Computed values

GGA-PBEsol run on Ta2NbB2 [No. 127] finished: electronic density of states near the Fermi level (within about 0.4 eV) = 0.295 states/eV per atom
rev-vdW-DF2 run on GeBiSbSe4 [R3m] finished: ΔHf = -0.29 eV per atom
HSE06@PBE run on GeSi3 [R3m], (11-20) surface, 3.9 Å film, hydrogen-capped finished: calculated minimum direct energy gap = 2.850 eV
MEAM (force field) run on PtCu3 [No. 12], (010) facet, 4.1 Å slab finished: surface energy γ = 1.65 J/m²
GGA-PBEsol run on Li2TaSbO6 [R-3], (11-20) surface, 5.2 Å film finished: ionization potential (IP) = 6.68 eV
HSE06@PBE run on Ge2SSe [Pmc21], sheet, 1 layer finished: E_vac − E_CBM = 3.12 eV
GGA-PBE run on Ti2AgCu [P4mm] finished: electronic density of states near the Fermi level (within about 0.2 eV) = 0.583 states/eV per atom, ⟨vF⟩ = 3.728 10⁵ m/s
PBE0@PBE run on NaNbO3 [R3c], (11-20) surface, 5.4 Å film finished: E_vac − E_CBM = 1.20 eV
GGA-PBEsol run on orthorhombic LuCrO3, (100) facet, 8.2 Å slab (remark: not the ground state) finished: mean distance to the closest neighbouring atom = 1.962 Å, vertical distance between the film's topmost and bottommost nuclei = 7.251 Å, min. internuclear distance = 1.861 Å
r²SCAN run on thortveitite-type Sc2Si2O7, (110) facet, 5.1 Å slab finished: E_vac − E_CBM = 3.01 eV
PET-OMat-S+D3(BJ) (machine-learned potential) run on SrSiN2 [No. 14] finished: cell volume per atom = 13.6 A^3/atom; vs experiment: volume = 13.81 Å³/atom (diffraction)
r2SCAN+rVV10 run on YIn3, film with its surfaces parallel to the (111) planes, thickness ≈ 10 Å, Tl substituted for the outermost In (remark: doubtful) finished: electronic density of states near the Fermi level (within about 0.2 eV) = 0.513 states/eV per atom